DFT results

hexagonal K2CdZnAs2 (P-6m2) by r²SCAN → volume 28 Å³ per atom
tetragonal SrCo2As2 (I4/mmm) by GGA-PBE → volume 19 Å³ per atom
cubic La2FeAlO6 (Fm-3m), at 2.5 GPa by PBEsol+U → volume 11 Å³ per atom
monoclinic BaSr3Ni4F16 (Cm) by PBE+U → volume 14 Å³ per atom
cinnabar mercury(II) telluride, at 4 GPa by GGA-PBEsol → volume 27 Å³ per atom; vs lab value: HgTe (F-43m) at ambient pressure: volume = 33.85 Å³/atom (diffraction)
cubic Hf3NbC4 (Pm-3m) by GGA-PBE → volume 12 Å³ per atom
tetragonal copper zinc tin sulphide (Cu2ZnSnS4) (I-42m), +1.6% uniaxial strain along [001] by DFT-LDA → volume 19 Å³ per atom; vs lab value: unstrained Cu2ZnSnS4 (I-4): volume = 20.02 Å³/atom (293 K, diffraction)
orthorhombic PtSn4 (Ccce), -2.4% biaxial strain in the (001) plane by PET-MAD-S 1.6 (machine-learned potential) → volume 23 Å³ per atom; vs lab value: unstrained PtSn4 (Ccce): volume = 23.39 Å³/atom (diffraction)
zinc-blende tin monocarbide, +0.8% uniaxial strain along [110] by GGA-PBEsol → volume 16 Å³ per atom
orthorhombic GaIn2As3 (Cmcm), at 1 GPa by PET-OMat-S (machine-learned potential) (remark: doubtful: it relaxed to a cell whose proportions differ from the given one's by over 8%) → volume 26 Å³ per atom
LiCdH2 (P4/mmm) by MACE-MPA-0 (machine-learned potential) → volume 12 Å³ per atom
trigonal InAl3B2N6 (P3m1) by PET-OMat-S (machine-learned potential) → volume 10 Å³ per atom